How well do first-principles methods describe C16H10Br2F4N6O2 (P-1)?

Volume: calculated: r2SCAN+rVV10 10.94 Å³/atom | lab: 11.88 Å³/atom (293 K, diffraction)